NiPtCoFe in P4/mmm
functional: PBE
computed band gap: 0.0 eV

GaSbAl2N2As2 in P3m1, 1 + 1 superlattice
functional: SCAN
computed band gap: 0.0 eV

MoSeTe, isolated sheet, 2L, θ = 180°, Se atop Mo
functional: PBE+D3(BJ)
computed band gap: 0.7 eV

strontium peroxide in I4/mmm
functional: HSE06@PBE
computed band gap: 4.8 eV

defect chalcopyrite mercury thiogallate
functional: GW (G₀W₀@PBEsol)
computed band gap: 2.6 eV
measured: band gap 2.84 eV (300 K, same data interpreted as direct gap, unpolarized, optical measurements)

Ga2In4Sb3As3 in Pmn21, 2/2 superlattice
functional: PBE
computed band gap: 0.0 eV

wolframite-type scandium niobate
functional: LDA
computed band gap: 3.7 eV
measured: band gap 4.8 eV (monoclinic wolframite-type, powder, UV-vis diffuse reflectance)

molybdenum ditelluride, isolated sheet, 2L, θ = 180°, Te atop Mo
functional: HSE06@PBE
computed band gap: 1.4 eV

TiSe2, sheet
functional: HSE06
computed band gap: 1.4 eV

yttrium tantalate in I-4m2
functional: PBE
computed band gap: 2.6 eV
measured: YTaO4 (phase not stated): optical gap 5.1 eV (undoped, absorption and luminescence spectra)

cristobalite-like germanium diselenide in I-42d
functional: PBE0
computed band gap: 2.9 eV
measured: GeSe2 (amorphous): optical gap 2.25 eV

TiHfGe2 in Amm2
functional: LDA
computed band gap: 0.0 eV

Ga4P3As in Amm2
functional: PBE
computed band gap: 1.1 eV
measured: GaP0.75As0.25 (alloy, F-43m): band gap 2.12 eV (300 K, indirect, single-crystal epitaxial film, optical measurement)

Bi2MnTe4, isolated sheet
functional: r2SCAN+rVV10
computed band gap: 1.0 eV

chalcopyrite CuGaS2 in I-42d
functional: B3LYP
computed band gap: 2.3 eV
measured: band gap 2.4 eV

Al2GaInP4 in Pm, 3/3 superlattice
functional: HSEsol
computed band gap: 2.0 eV